rhombohedral Ga2AlBN4 (space group #160) / DFT (LDA) / volume 10 Å3/atom
diamond-cubic Ge (space group Fd-3m) / PET-MAD-S 1.6 (machine-learned potential) / volume 23 Å3/atom; vs lab value: volume = 22.64 Å³/atom (298 K, diffraction)